Computed values

With HSE06@PBE, we obtain for beta-quartz GeO2 (P6222) (at 8 GPa) a computed lowest direct band-gap energy E_dir of 5.532 eV. Measurements on GeO2 (rutile, P42/mnm) at ambient pressure find a band gap of 4.6 eV (single crystal, spectroscopic ellipsometry). With SevenNet-0+D3(BJ) (machine-learned potential), we obtain for CdZn5O6 (Amm2, #38) a cell volume per atom of 14.7 Å³/atom. With WC, we obtain for HfTi3O8 (Cm) (-3.6% biaxial strain in the (001) plane) (remark: doubtful) a hole eff. mass (directional harmonic avg.) of 3.485 m_0. With DFT-PBE, we obtain for Sn2GePb (R3m, #160) a cell volume per atom of 35.2 Å³/atom. With rev-vdW-DF2, we obtain for 2H-WSe2 (P63/mmc) (+1% biaxial strain in the (0001) plane) (remark: without LO-TO splitting) a top zone-centre optical mode of 297 cm⁻¹. In the lab, unstrained WSe2 (P63/mmc) shows a highest zone-centre phonon of 310 cm⁻¹ (resonant Raman scattering). Calculations on AuGaSe2 (P3m1) with PET-MAD-S 1.6 (machine-learned potential) yield an enthalpy of formation of -0.26 eV atom⁻¹. Calculations on NiPd (Pm-3m, #221) (at 1.5 GPa) with PW91 yield a net magnetic moment μ of 0.41 Bohr magnetons per atom. With DFT (LDA), we obtain for WMoTe4 (P-6m2, #187) a cell volume per atom of 23.8 Å³/atom. Calculations on chromium nitride (I4/mmm, #139) (+1% biaxial strain in the (001) plane) with SCAN yield a computed energy gap of 0.00 eV. With HSE06@PBE, we obtain for calcite-type indium borate a computed energy gap of 4.30 eV. When InBO3 (R-3c) is measured, the band gap is 5.3 eV (calcite type, powder). With MACE-MPA-0 (machine-learned potential), we obtain for HfZr4CN4 (R-3m, #166) (+3% biaxial strain in the (11-20) plane) a strain energy of 31.75 meV per atom and an avg. in-plane stress (+ = tension) of 13.03 GPa. Calculations on KBiZr2O6 (Pmm2, #25) with DFT-PBE (remark: doubtful) yield a hole eff. mass (directional harmonic avg.) of 1.860 m_0. Calculations on Fe3Pt2Mn3 (P-4m2, #115) with PET-OMat-S (machine-learned potential) (remark: not the ground state; without LO-TO splitting) yield a top zone-centre optical mode of 242 cm⁻¹. With SevenNet-0+D3(BJ) (machine-learned potential), we obtain for WSeTe (P-3m1, #164) (+2% biaxial strain in the (0001) plane, other dimensions held) a strain energy of 9.817 meV per atom and an avg. in-plane stress (+ = tension) of 3.347 GPa. With DFT-PBE, we obtain for SmB5P (P4mm, #99) (+3.6% uniaxial strain along [001], other dimensions held) a density of electronic states g(E) within roughly 0.2 eV on either side of the Fermi level of 1.142 states/eV per atom, a spin polarization P close to the Fermi level of 71.13 %, a largest atomic spin magnetic moment of 5.488 Bohr magnetons, a strain energy of 4.431 meV per atom and an axial stress under uniaxial loading (tensile positive) of 2.997 GPa. Calculations on CaZnO2 (I41/amd) with MACE-MPA-0 (machine-learned potential) yield an enthalpy of formation of -2.24 eV atom⁻¹. With RPBE, we obtain for cubic SrVO3 (Pm-3m) (spins ferromagnetic) (remark: doubtful) a largest atomic spin magnetic moment of 0.375 Bohr magnetons. With PBE+U, we obtain for RbKV2F8 (Pmmn, #59) an enthalpy of formation of -3.23 eV atom⁻¹. With PET-OMat-S (machine-learned potential), we obtain for Al4AsSb3 (Cmmm, #65) (at 4 GPa) a cell volume per atom of 20.2 Å³/atom. With DFT-PBE, we obtain for InAl2As3 (Cmc21, #36) a theoretical density of 4.303 g/cm³, a mean NN distance of 2.510 Å, an a of 12.43 Å, a unit-cell parameter b of 7.179 Å, a c-axis lattice parameter of 6.809 Å and an average first-shell bond length around the As site of 2.483 Å. With DFT-PBE, we obtain for TiAs (Fm-3m) (-1.5% biaxial strain in the (001) plane) a cell volume per atom of 17.0 Å³/atom. With MACE-MPA-0 (machine-learned potential), we obtain for PdNi2 (Immm) a bulk modulus K of 182 GPa. With DFT-r2SCAN, we obtain for ErNbC2 (R-3m, #166) a net magnetic moment μ of 0.74 Bohr magnetons per atom. Calculations on Sc2GeSiO7 (Cm, #8) (+1.5% biaxial strain in the (001) plane) with DFT-PBEsol yield a cell volume per atom of 12.1 Å³/atom.